Computed values

1. In2Al3P5 (space group R3m), (11-20) surface, 8.0 Å film: PBEsol+D3(BJ) (remark: doubtful: it includes the strain energy of another functional's geometry) specific surface energy 1.06 J m-2
2. cubic BaPbUCoO6 (space group F-43m, No. 216): GGA-PBEsol highest Gamma-point phonon wavenumber of the calculated cell 680.0 1/cm, max. atomic spin moment ms 2.391 Bohr magnetons
3. ZrIr2In (space group I4/mmm), (100) surface, 6.4 Å film: GGA-PBEsol electron work function 4.28 eV
4. NbNiB2 (space group Pnma), (001) surface, 8.1 Å film: r²SCAN avg. NN distance rNN 1.979 Å, vertical distance between the film's topmost and bottommost nuclei 6.760 Å, shortest interatomic distance 1.712 Å
5. trigonal sodium scandium bromide Na3ScBr6(0001) slab (space group P-31c, No. 163), 12.9 Å film: r²SCAN (remark: doubtful: it includes the strain energy of another functional's geometry) specific surface energy 0.07 J m-2
6. calcium aluminum fluoride Ca2AlF8, thin (100)-oriented layer, about 13 Å thick (on the ordered crystal's own axes), with Ba for the outermost Ca: r²SCAN (remark: doubtful: the cells may differ in a second way, such as a distortion that only some of them made, so their differences needn't come from the stated change) electronic DOS in a window of about ±0.2 eV centered on the Fermi energy 0.914 states/eV per atom
7. monoclinic lithium vanadium titanium selenide LiVTiSe4 (space group Cm, No. 8): GGA-PBEsol shortest interatomic distance 2.488 Å
8. NaLi7 (space group Im-3m): mBEEF formation enthalpy 0.01 eV per atom
9. orthorhombic indium aluminum phosphide InAlP2 (space group Pmm2, No. 25), V_Al^× center (site 3 of 3), 24-atom cell: HSE calculated widest band gap in the vicinity of the Fermi level 1.651 eV, calculated HOMO-LUMO gap 0.000 eV [measured: In0.5Al0.5P (zincblende random alloy, F-43m): smallest direct gap 2.6 eV (film, low-temperature optical absorption)]
10. tetragonal tantalum silicide Ta4Si3 (space group I4/mmm, No. 139): r²SCAN electronic DOS in a window of about ±0.4 eV centered on the Fermi energy 0.496 states/eV per atom
11. Ag3Al5 (space group Cm), (010) surface, 5.8 Å film: DFT-LDA electron work function 4.45 eV
12. BaPt4Ge12 (space group Im-3), Ag substituting for Pt, 1 in 8: mBEEF (remark: doubtful: it includes the strain energy of another functional's geometry) ΔE_sub 1.85 eV
13. tetragonal Ca-Cu-Al compound CaCuAl(100) slab (space group I4/mmm, No. 139), 4.3 Å film: HSE (remark: doubtful) calculated Eg^dir 0.318 eV
14. Ta3Ru4Al (space group R-3m), Mn substituting for Ta (8-fold site), 1 in 12: HSE electronic DOS in a window of about ±0.4 eV centered on the Fermi energy 0.412 states/eV per atom, max. atomic spin moment ms 4.307 Bohr magnetons
15. tetragonal lanthanum vanadate(100) slab (space group P4/nbm, No. 125), 11.5 Å film: DFT-LDA IP 7.20 eV
16. tetragonal Sc-Mn-Pd compound Sc2MnPd9 (space group P4/mmm, No. 123), O_i^× center, 24-atom cell: r²SCAN electronic DOS in a window of about ±0.4 eV centered on the Fermi energy 0.614 states/eV per atom, spin polarisation of the electronic states near the Fermi level -4.15 %, net spin magnetisation per cell 9.536 Bohr magnetons, max. atomic spin moment ms 4.302 Bohr magnetons
17. tetragonal praseodymium iron silicide PrFe2Si2 (space group I4/mmm, No. 139): PBEsol+SOC (remark: doubtful: the run may have ended in a false, metastable or unconverged electronic or spin state) electronic DOS in a window of about ±0.2 eV centered on the Fermi energy 2.360 states/eV per atom, max. atomic spin moment ms 0.013 Bohr magnetons
18. tetragonal cesium ruthenium oxide Cs4RuO4(100) slab (space group I4/m, No. 87), 17.0 Å film: r²SCAN (remark: not the ground state) max. atomic spin moment ms 1.151 Bohr magnetons
19. MnPd2O6 (space group P-31m), sheet, 2 layers: r2SCAN+rVV10 harmonic mean of the directional hole effective masses 3.548 m_0, max. atomic spin moment ms 2.683 Bohr magnetons
20. GeO (space group Pca21), sheet, 1 layer: rVV10 calculated Eg^dir 3.344 eV
21. purple plague (AuAl2) (space group Fm-3m), (311) surface, 5.4 Å film: GGA-PBEsol (remark: doubtful) electronic DOS in a window of about ±0.2 eV centered on the Fermi energy 0.453 states/eV per atom
22. tetragonal magnesium mercury zinc sulfide MgHgZn2S4 (space group I-42m, No. 121), Cu_Hg center, 1 in 4: r2SCAN+rVV10 ΔE_sub 0.55 eV
23. rhombohedral titanium tungsten oxide Ti6WO12 (space group R-3, No. 148): MACE-MPA-0 (machine-learned potential) lowest Γ-point phonon frequency excluding acoustic modes (imaginary reported as negative) 97.84 1/cm
24. orthorhombic Y-Cu-Zn compound YCu2Zn(100) slab (space group Pnma, No. 62), 3.4 Å film: HSE calculated energy band gap 0.00 eV
25. tetragonal Ta-Co-Ga compound TaCo4Ga3(100) slab (space group I4/mmm, No. 139), 6.1 Å film: HISS electronic DOS in a window of about ±0.2 eV centered on the Fermi energy 0.183 states/eV per atom, spin polarisation of the electronic states near the Fermi level 25.68 %, max. atomic spin moment ms 1.861 Bohr magnetons
26. Sc2Pd2Sn (space group R-3m): rMS-RPBEl calculated energy band gap 0.00 eV
27. TaW2SnS8, neutral S vacancy (next to 2 Sn and 1 W) in a sheet, 36-atom cell: r²SCAN electronic DOS in a window of about ±0.4 eV centered on the Fermi energy 0.194 states/eV per atom
28. cubic Hf-Fe compound HfFe5 (space group F-43m, No. 216), Zr_Hf center, 1 in 4: r²SCAN electronic DOS in a window of about ±0.4 eV centered on the Fermi energy 0.424 states/eV per atom, spin polarisation of the electronic states near the Fermi level -23.06 %, net spin magnetisation per cell 46.08 Bohr magnetons, max. atomic spin moment ms 3.003 Bohr magnetons
29. trigonal Co-Ag-Al compound Co2AgAl(11-20) slab (space group P3m1, No. 156), 4.0 Å film: r²SCAN electronic DOS in a window of about ±0.2 eV centered on the Fermi energy 0.659 states/eV per atom, spin polarisation of the electronic states near the Fermi level -32.80 %, max. atomic spin moment ms 2.139 Bohr magnetons
30. CaCu2As2 (space group P4/nmm), (100) surface, 4.1 Å film: HSEsol electronic DOS in a window of about ±0.2 eV centered on the Fermi energy 0.375 states/eV per atom
31. orthorhombic Rb2MgClBr3 (space group Immm, No. 71): GW (G₀W₀@HSE06) calculated energy band gap 6.75 eV
32. orthorhombic La-Rh-In compound LaRh6In5(010) slab (space group Cmmm, No. 65), 20.4 Å film: MACE-MPA-0 (machine-learned potential) specific surface energy 1.08 J m-2